{"formula": "orthorhombic AuCa3", "sg": "Pnma", "measured": "volume = 33.03 Å³/atom (diffraction)", "xc": "r²SCAN", "volume [Å³/atom]": 32.9}
{"formula": "cubic AlHgLi2", "sg": "F-43m", "xc": "PBEsol", "resistivity at 300 K of a square wire 8 nm wide [μΩ cm]": 19.9}
{"formula": "orthorhombic Na3PO4", "sg": "Pmn21", "xc": "r2SCAN+rVV10", "lowest optical vibration at Γ [cm⁻¹]": 77, "highest vibration at Γ, with the longitudinal shift [cm⁻¹]": 1098}
{"formula": "monoclinic Ti2Co3Li4O9", "sg": "C2/m", "xc": "r2SCAN+U", "remark": "the magnetic order is undecided", "largest atomic moment [μB]": 2.60, "magnetisation [T]": 0.65, "lead of parallel spins over the best other order [meV per magnetic atom]": 0.0}
{"formula": "orthorhombic BiIBr2", "sg": "Pnma", "xc": "r2SCAN+D3", "hole mass in the heaviest direction [mₑ]": 9.35, "density-of-states mass of the holes [mₑ]": 4.26, "holes' distance to the next band at their edge [eV]": 0.10, "holes' least distance to the next band, among the states near their edge [eV]": 0.00, "limited density-of-states mass of the electrons [mₑ]": 1.59}
{"formula": "Ta2N", "sg": "Pnnm", "xc": "r²SCAN", "net magnetic moment [μB/atom]": 0.00}
{"formula": "cubic Ir6FeSc", "sg": "Fm-3m", "xc": "r²SCAN", "density [g/cm³]": 18.07, "energy above competing phases [meV/atom]": 57, "cohesive energy [eV/atom]": 6.78, "states at Fermi level [per eV per atom]": 0.91}
{"formula": "TiMo2Sn", "sg": "I4/mmm", "xc": "r²SCAN", "largest atomic moment [μB]": 0.44, "magnetisation [T]": 0.00, "size of the spin polarisation at Fermi level [%]": 0.0, "lead of parallel spins over the best other order [meV per magnetic atom]": -11}
{"formula": "cubic Ag3PdY4", "sg": "Im-3m", "xc": "r²SCAN", "density [g/cm³]": 7.03, "energy above competing phases [meV/atom]": 20, "cohesive energy [eV/atom]": 4.10, "states at Fermi level [per eV per atom]": 0.59}
{"formula": "orthorhombic AuCs2F", "sg": "Pmmm", "xc": "r²SCAN", "volume [Å³/atom]": 34.7}
{"formula": "TlBiO2", "sg": "C2/c", "xc": "r2SCAN+rVV10", "formation energy [eV/atom]": -1.08}
{"formula": "Li2MgCd", "sg": "Fm-3m", "xc": "r²SCAN", "width of the hyperbolic range of photon energy [eV]": 0.00, "chroma C*": 8, "lightness L*": 86, "redness a*": 1, "yellowness b*": -8, "least plasma energy over polarisations [eV]": 7.42}
{"formula": "tetragonal AlTi2ScC", "sg": "P4/mbm", "xc": "r2SCAN with the coupling to phonons", "Sommerfeld coefficient γ in r2SCAN [mJ/(mol K²)]": 10.56}
{"formula": "tetragonal MgLi2I4", "sg": "I-42m", "xc": "r2SCAN+rVV10", "remark": "without LO-TO splitting", "highest zone-center phonon frequency [cm-1]": 315}
{"formula": "hexagonal LuBr3", "sg": "P63/mmc", "xc": "the Bethe-Salpeter equation (on r2SCAN's bands)", "total oscillator strength of the first bright exciton [per nm³]": 1.57, "height of the lowest singlet exciton above the lowest triplet [meV]": 32.8, "best-polarised oscillator strength of the first bright exciton [per nm³]": 4.7, "binding energy of the lowest singlet exciton by the Bethe-Salpeter equation [eV]": 0.779, "height of the first bright exciton above the lowest singlet [meV]": 332}
{"formula": "orthorhombic SnAuLi", "sg": "Pnma", "xc": "a learned potential, Reuss's bound at 300 K, on a structure that the potential relaxed and DFT didn't", "Reuss bulk modulus at 300 K by a learned potential [GPa]": 58.6}
{"formula": "monoclinic TaPa2NaO8", "sg": "C2", "xc": "r2SCAN+rVV10", "net magnetic moment [μB/atom]": 0.00}
{"formula": "BeB2S4", "sg": "P42/m", "xc": "r²SCAN", "remark": "without LO-TO splitting", "highest zone-center phonon frequency [cm-1]": 970}
{"formula": "tetragonal Cd2Ca3", "sg": "P4/mbm", "xc": "PBE", "volume [Å³/atom]": 32.2}
{"formula": "cubic Zr3CaAs4", "sg": "Pm-3m", "xc": "r²SCAN", "formation energy [eV/atom]": -1.29}
{"formula": "orthorhombic HfAc2O5", "sg": "Pnma", "xc": "r²SCAN", "calculated least direct gap [eV]": 3.46}
{"formula": "hexagonal Pb3CuZr5", "sg": "P63/mcm", "xc": "r²SCAN", "volume [Å³/atom]": 21.8}
{"formula": "AgHg2PBr2", "sg": "I-42d", "xc": "r2SCAN+D4", "volume [Å³/atom]": 28.5}
{"formula": "rhombohedral Li5NaSb2", "sg": "R-3m", "xc": "r²SCAN", "formation energy [eV/atom]": -0.71}
{"formula": "monoclinic BiSe2", "sg": "C2/m", "xc": "r2SCAN+rVV10", "volume [Å³/atom]": 27.9}
{"formula": "orthorhombic In2Mg2Li", "sg": "Immm", "xc": "r2SCAN, from the optical spectrum", "plasma energy of the free electrons [eV]": 7.50}
{"formula": "K4BaP2Se", "sg": "I4/mcm", "xc": "r²SCAN", "formation energy [eV/atom]": -0.90}
{"formula": "Ba3Te2O9", "sg": "P63/mmc", "xc": "HSE06", "calculated least direct gap [eV]": 4.71, "calculated band gap with spin-orbit coupling [eV]": 4.71}
{"formula": "monoclinic GaCsO2", "sg": "Cm", "xc": "r2SCAN, of the electrons alone, at long wavelengths", "refractive index": 1.675, "birefringence": 0.035}
{"formula": "monoclinic USb2O6", "sg": "C2/m", "xc": "r2SCAN+rVV10", "net magnetic moment [μB/atom]": 0.00}
{"formula": "Sc2Nb2C3", "sg": "R-3m", "xc": "r2SCAN+rVV10", "highest plasma frequency of any direction [eV]": 3.83, "difference between the highest and the lowest plasma frequency [eV]": 1.64}
{"formula": "cubic In2HgS4", "sg": "Fd-3m", "measured": "band gap = 1.64 eV (300 K, optical transmission)", "xc": "r²SCAN", "calculated band gap [eV]": 0.93}